Computed values

## ordered Si0.5Ge0.5 (Cm)
HSE06@PBE results
computed minimum direct energy gap: 1.058 eV

## TaNbP2 (Pmm2), +1% uniaxial strain along [100], other dimensions held
DFT-r2SCAN results
average DOS within approximately ±0.2 eV of the Fermi level: 0.161 states/eV per atom

## ordered LiTa0.5Nb0.5O3 (R-3)
DFT-PBE results
remark: without LO-TO splitting
highest phonon wavenumber at q = 0 (without LO–TO splitting): 865 cm⁻¹

## K3TaNb2O9 (P4mm), +1% uniaxial strain along [110]
MACE-MPA-0 (machine-learned potential) results
strain energy Es: 0.934 meV atom⁻¹
uniaxial stress (+ tensile, − compressive): 2.217 GPa

## Rb3K3Ag2O2 (P-4m2)
PBE0@PBE results
computed minimum direct energy gap: 2.205 eV

## ordered Ga0.5Al0.5P (P3m1), (11-20) plane strained biaxially by +1.2%
DFT-PBE results
unit-cell parameter a: 3.912 Å
c-axis length: 6.466 Å
calculated density: 3.103 g/cm^3
mean NN distance: 2.389 Å
shortest center-to-vertex distance in the Al coordination polyhedron: 2.386 Å
distance from Al to its farthest first-shell neighbor: 2.414 Å

## Mo5Ag (P2/m)
EAM (force field) results
cell volume per atom: 16.1 Å³ per atom

## GeSi11 (Cm)
Tersoff (force field) results
remark: without LO-TO splitting
highest phonon wavenumber at q = 0 (without LO–TO splitting): 531 cm⁻¹

## ordered W0.75Mo0.25O3 (P4)
DFT-PBEsol results
remark: doubtful
harmonic mean of the directional hole effective masses: 1.795 m₀

## Zn3WN4 (Pmn21), -3.6% biaxial strain in the (100) plane, other dimensions held
DFT-PBEsol results
remark: doubtful
effective mass of electrons: 1.46 m₀

## ordered Mg0.5Zn0.5Se (Pmn21)
WC results
harmonic mean of the directional hole effective masses: 0.372 m₀
modulus of rigidity (Hill average): 18.05 GPa
E_Hill: 48.83 GPa

## Cd3B2Ge3C2 (P-6m2), at 3 GPa
DFT-PBEsol results
average DOS within approximately ±0.2 eV of the Fermi level: 0.315 states/eV per atom

## ordered Na0.75Li0.25S (P-6m2), -3% uniaxial deformation along [0001], cell otherwise fixed
DFT-PBEsol results
strain energy Es: 3.411 meV atom⁻¹
uniaxial stress (+ tensile, − compressive): -1.739 GPa

## Mg4AuBi2Sb3 (Pm), -1.2% uniaxial deformation along [100]
DFT-PBE results
remark: doubtful
average DOS within approximately ±0.2 eV of the Fermi level: 0.088 states/eV per atom

## CaMgZn4As4 (P2/m), shear strain of +1.5% between the [100] and [010] directions
mBJ results
computed band gap: 0.78 eV

## ZrMn6Al3As3 (P-6m2), under biaxial strain of +4.5% in the (0001) plane, other dimensions fixed
SCAN results
magnetic moment per atom: 1.08 μB/atom

## ordered CdSe0.2Te0.8 (I4/mmm), +2% uniaxial deformation along [110]
DFT-r2SCAN results
average DOS within approximately ±0.2 eV of the Fermi level: 0.359 states/eV per atom

## trimagnesium diphosphide (Mg3P2) (Pn-3m)
DFT-r2SCAN results
lowest zone-center optical phonon frequency (negative if imaginary): 36.17 cm⁻¹

## α-titanium(II) oxide, (001) plane strained biaxially by +1%
DFT (LDA) results
cell volume per atom: 10.3 Å³ per atom
lab value: unstrained TiO (C2/m): volume = 10.80 Å³/atom (diffraction)

## strontium dichloride (SrCl2) (Pnnm), fixed CaCl2 cell
PET-OMAD-S (machine-learned potential) results
remark: without LO-TO splitting
highest phonon wavenumber at q = 0 (without LO–TO splitting): 252 cm⁻¹

## CaLaCr3O7 (P21)
PBE+U results
heat of formation: -2.70 eV/atom

## zirconium(IV) silicate (ZrSiO4) (Imm2)
DFT-PBE results
remark: doubtful
harmonic mean of the directional hole effective masses: 2.829 m₀

## TaW3S7Se (P3m1)
DFT (LDA) results
remark: doubtful: it includes the strain energy of another functional's geometry
heat of formation: -1.01 eV/atom

## ordered Mg0.5Hg0.5Se0.5Te0.5 (Pmm2), fixed MgMnSeTe cell
MS2 results
effective mass of electrons: 0.11 m₀